Simulation summary

Within DFT (PBEsol), Sn4GeTe5 in I4/mmm, no. 139 (+3% uniaxial strain along [001]) is found to have a strain energy of 9.982 meV atom⁻¹ and a uniaxial stress σ (positive in tension) of 3.371 GPa.

Rb2NaZnF6 in Fm-3m was studied in hybrid DFT (HSE06), where its wavenumber of the lowest-lying optical phonon at the Brillouin zone centre (negative if imaginary) equals -444.8 cm-1.

Within DFT (r2SCAN), SrPbBi4O8 in Cm, no. 8 is found to have an effective mass of electrons of 0.51 m_0.

Rb2AuCuSe2 in C2/m, no. 12 was studied in SG4, where its calculated lowest direct bandgap equals 1.395 eV.

Within HLE16, Li3AgI4 in Fmm2 is found to have a calculated band gap Eg of 5.04 eV.

TiTaNbMo6 in P312, no. 149 (-1.5% biaxial strain in the (0001) plane) was studied in MACE-MPA-0 (machine-learned potential), where its cell volume per atom equals 16.1 Å³/atom.

PdAuIn in I4mm, no. 107 (-1.5% uniaxial strain along [001]) was studied in PET-OMAD-S (machine-learned potential), where its strain energy equals 0.580 meV atom⁻¹ and its uniaxial stress σ (positive in tension) equals -0.770 GPa.

C6H4F4Br2P2 in P-1 (at 1.5 GPa) was studied in r2SCAN+D3(BJ), where its calculated band gap Eg equals 2.70 eV.

Within DFT (PBEsol), Pd10CdGaAs2 in Pmmm, no. 47 (+1% biaxial strain in the (100) plane) is found to have a calculated band gap Eg of 0.00 eV.

Y2Cu2Ga in Cmmm was studied in SevenNet-0 (machine-learned potential), where its cell volume per atom equals 20.1 Å³/atom.

Within hybrid DFT (HSE06), a nanosheet of ScGeBiTe4 (+3% biaxial strain in its plane) is found to have a calculated lowest direct bandgap of 1.128 eV, a hole effective mass (harmonic mean over directions) of 0.620 m_0, a strain energy of 12.97 meV atom⁻¹ and an average in-plane stress (tensile positive) of 2.997 N/m.

K4CdAs2 in R-3m, no. 166 was studied in GW (G0W0@HSE06), where its calculated band gap Eg equals 1.76 eV.

Within BEEF-vdW, Cr3Mg4Al4 in Cm, no. 8 is found to have a DOS near EF (about ±0.4 eV) of 0.466 states/eV per atom, a near-EF spin polarization of -21.56 % and a largest atomic spin magnetic moment of 3.436 μB.

Within MACE-MPA-0 (machine-learned potential), PdLi8 in I4/mmm, no. 139 (remark: without LO-TO splitting) is found to have a highest optical phonon frequency at Γ of 356 cm-1.

K2ZrTiO6 in Cm, no. 8 was studied in DFT (r2SCAN), where its calculated lowest direct bandgap equals 2.835 eV.

TaCo2 in Cmcm, no. 63 was studied in DFT (r2SCAN), where its cell volume per atom equals 12.5 Å³/atom. Experimentally, TaCo2 (Fd-3m) has a volume of 12.59 Å³/atom (diffraction).

Within DFT (PBEsol), SrPb2Te3 in Immm, no. 71 is found to have a hole effective mass (harmonic mean over directions) of 0.171 m_0, a Hill-averaged shear modulus GH of 22.44 GPa, a VRH Young's modulus of 57.03 GPa, a Poisson's ratio νH in the Hill approximation of 0.271 and an isotropic aggregate VP of 3.171 km s⁻¹.

Within DFT (r2SCAN), LaWO4 in Cmmm, no. 65 is found to have an E_f of -2.73 eV per atom.

Within rev-vdW-DF2, ZrHfSe4 in P2/m, no. 10 is found to have a calculated band gap Eg of 0.23 eV.

Within DFT (r2SCAN), La2Ni3MnPb4 in P-4m2, no. 115 (remark: not the ground state) is found to have a net magnetization of 0.42 μB per atom.

C3H6NSb in C2/c, no. 15 (at 2 GPa) was studied in HSE06+D3(BJ), where its calculated band gap Eg equals 4.24 eV.

Within DFT (r2SCAN), CuGaO2 in Pm, no. 6 (remark: doubtful: the average over energy may be far from the value at the Fermi level itself, and can even change the other way) is found to have a DOS near EF (about ±0.4 eV) of 0.243 states/eV per atom.

Within AM05, ilmenite-type MgGeO3 in R-3 (-1.5% uniaxial strain along [1-100], other dimensions held) (remark: doubtful) is found to have a hole effective mass (harmonic mean over directions) of 1.645 m_0.

UFeSe3 in Cmcm, no. 63 was studied in DFT (PBEsol), where its net magnetization equals 0.40 μB per atom.